Calculated properties

NiSbS4 [P2/m] was studied in DFT-PBEsol, where its mean distance from the S site to its first shell of neighbours equals 2.309 Å.

Within PET-OMat-S (machine-learned potential), magnetite (Fe3O4) [Fd-3m] (at 8 GPa) is found to have a volume of 10.9 Å³ per atom. When Fe3O4 (Fd-3m) at ambient pressure is measured, the volume is 10.56 Å³/atom (diffraction).

Within DFT-r2SCAN, Cs2RbTaO8 [I-42m] is found to have a volume of 18.3 Å³ per atom.

Within PET-MAD-S 1.6 (machine-learned potential), Al2PAs [R3m] (+2% biaxial strain in the (0001) plane, other dimensions held) is found to have an energy relative to the unstrained cell of 9.461 meV/atom and a mean in-plane stress, positive in tension of 3.359 GPa.

rhombohedral LiFeC₂O₆ [No. 155] was studied in DFT-PBE (remark: doubtful), where its hole mass (harmonic mean over directions) equals 3.007 m_e.

Within DFT-HSE06, wurtzite aluminium arsenide [No. 186] is found to have a calculated band gap of 2.40 eV. In experiments on AlAs (F-43m), the band gap is 2.16 eV.

Within DFT-PBE, trigonal TaNbC [No. 164] ((11-20) biaxial strain, ε = +1.5%) is found to have a calculated band gap of 0.00 eV.

hexagonal LiMg₂ [No. 194] (uniaxial strain ∥ [0001]: +2%, transverse dimensions constant) was studied in DFT-PBEsol (remark: doubtful), where its density of states within about 0.2 eV of the Fermi level equals 0.388 states/eV per atom.

Within DFT (LDA), tetragonal TiNiCu [No. 107] (+1% uniaxial deformation along [110]) is found to have a density of states within about 0.2 eV of the Fermi level of 0.480 states/eV per atom, a mean Fermi velocity of 3.529 10⁵ m/s, an energy relative to the unstrained cell of 1.076 meV/atom and a uniaxial stress, positive in tension of 3.010 GPa.

Within optB88-vdW, WReSe4 [P-6m2] is found to have a volume of 21.5 Å³ per atom.

trigonal WMoSe₂Te₂ [No. 156] (under biaxial strain of +2.25% in the (0001) plane, other dimensions fixed) was studied in DFT (LDA), where its hole mass (harmonic mean over directions) equals 0.917 m_e.

fluorite-type stannic oxide was studied in DFT-PBE, where its shear modulus (Hill average) equals 55.47 GPa, its Young's modulus (Hill average) equals 151.4 GPa and its elastic constant C44 equals 12.00 GPa. Experiment gives SnO2 (P42/mnm) a shear modulus of 101 GPa (single crystal, Voigt-Reuss-Hill average of ultrasonic elastic constants) and a Young's modulus of 263 GPa (298 K).